Computed values

Compound  Symmetry  Case  observed  Functional  Remark  Result
Y₂InN₃  P3̄m1  on the lattice of Sc2InN3  -  LDA  -  theoretical minimum direct band gap 0.245 eV
MnHg₂Te₃  Cm  +3% shear strain between [010] and [001]  -  LDA  doubtful: the gap is so narrow that the bands may be crossed or inverted  theoretical band gap 0.10 eV
ordered In₀.₆₂₅Ga₀.₃₇₅S  P3m1  -  -  MACE-MPA-0+D3(BJ) (machine-learned potential)  -  Hill shear modulus 17.80 GPa; E_VRH 43.50 GPa; elastic stiffness constant C11 74.62 GPa; elastic stiffness constant C12 25.15 GPa; elastic stiffness constant C13 0.82 GPa; elastic stiffness constant C33 46.45 GPa
GeSi₂O₆  C222  +0.5% uniaxial strain along [100]  -  r2SCAN  -  d_max from Si to its first coordination shell 1.612 Å; average lateral strain -0.175 %
ordered CdS₀.₅Te₀.₅  P3m1  -  -  MACE-MPA-0 (machine-learned potential)  -  atomic volume 31.5 A^3/atom
CdCl2  R-3m  +1% biaxial strain in the (0001) plane  -  PBE+D3  -  strain energy E_s 1.065 meV atom⁻¹; mean in-plane stress σ_∥ (positive = tensile) 0.666 GPa
Si2C3  I-4m2  +2.4% uniaxial strain along [001]  -  HSE06  -  theoretical band gap 1.90 eV
rhodium aluminide  P6̄m2  -  RhAl (Pm-3m): density = 8.1 g/cm³ (X-ray)  PBEsol  -  ρ 7.787 g/cc; avg. NN distance r_NN 2.540 Å; unit cell dimension a 2.889 Å; unit-cell parameter c 3.832 Å; ⟨d⟩ from the Al site to its 12 NNs 2.715 Å
4H-Ag  P63/mmc  -  -  PET-OMAD-S (machine-learned potential)  without LO-TO splitting  highest phonon wavenumber at q = 0 (without LO–TO splitting) 176 cm^-1
RuRhCo₂  P3m1  -0.75% biaxial strain in the (0001) plane  -  PBE  -  magnetization M 0.79 Bohr magnetons per atom
antimony telluride  -  sheet, -1.5% biaxial strain in its plane  -  PBE  -  avg. NN distance r_NN 3.032 Å; thickness d from the bottommost to the topmost atom 7.508 Å; minimum first-shell distance around Sb 2.997 Å; d_max from Sb to its first coordination shell 3.174 Å
Ta₂Nb₂AsP₃  C2  -2% uniaxial strain along [100]  -  r2SCAN  doubtful  DOS near E_F (about ±0.2 eV) 0.095 states/eV per atom
HfTaAlC  P-3m1  -1.2% uniaxial strain along [0001]  -  PBE  -  DOS near E_F (about ±0.2 eV) 0.305 states/eV per atom; strain energy E_s 1.724 meV atom⁻¹; longitudinal stress in uniaxial tension (+) or compression (−) -2.952 GPa
In₂AlPSb₂  C2/m  at 4 GPa  -  PET-MAD-S 1.6 (machine-learned potential)  -  atomic volume 23.7 A^3/atom
Sm₂ZnVO₆  P4/mmm  -  -  PET-OMat-S (machine-learned potential)  without LO-TO splitting  highest phonon wavenumber at q = 0 (without LO–TO splitting) 719 cm^-1
tetragonal perovskite lead titanate  -  -  bulk modulus = 88 GPa (tetragonal perovskite, single crystal, Brillouin light scattering)  PET-OMAD-S (machine-learned potential)  -  compression modulus 76 GPa
CoPdCu  P3̄m1  -1.5% biaxial strain in the (0001) plane  -  LAK  -  DOS near E_F (about ±0.2 eV) 0.644 states/eV per atom; spin polarisation in the vicinity of the Fermi level -56.15 %; largest atomic spin magnetic moment 2.079 μ_B
ordered ZnSe₀.₅Te₀.₅  P3m1  -  -  r2SCAN  -  formation energy per atom -0.68 eV per atom
Ba₂ZrTiO₆  Amm2  +1% biaxial strain in the (001) plane  -  PBE  -  orientationally averaged effective hole mass (harmonic average) 1.302 m_e; strain energy E_s 2.585 meV atom⁻¹; mean in-plane stress σ_∥ (positive = tensile) 2.764 GPa
TiCo2Ni  P4/mmm  -1.6% biaxial strain in the (100) plane  -  EAM (force field)  -  strain energy E_s 2.897 meV atom⁻¹; mean in-plane stress σ_∥ (positive = tensile) -2.455 GPa
InPS4  I-4  -1.5% uniaxial strain along [001]  unstrained InPS4 (I-4): a = 5.6, c = 9.02 Å (structure determination); unstrained InPS4 (tetragonal, I-4): density = 3.177 g/cm³ (calculated from X-ray cell)  PBEsol  -  unit cell dimension a 5.680 Å; unit-cell parameter c 8.823 Å; ρ 3.197 g/cc; avg. NN distance r_NN 2.128 Å; minimum first-shell distance around P 2.055 Å; d_max from P to its first coordination shell 2.055 Å
CuZnO2  P3m1  -  -  PBEsol  -  ρ 5.810 g/cc; avg. NN distance r_NN 1.948 Å; unit cell dimension a 3.189 Å; unit-cell parameter c 10.44 Å; ⟨d⟩ from the Cu site to its 4 NNs 1.947 Å
InGaAl₂N₄  P4̄2m  -1.6% uniaxial strain along [001]  -  PET-OMat-S (machine-learned potential)  -  strain energy E_s 1.378 meV atom⁻¹; longitudinal stress in uniaxial tension (+) or compression (−) -2.274 GPa
PbMnS3  P63mc  -  -  HSE06  -  magnetization M 0.60 Bohr magnetons per atom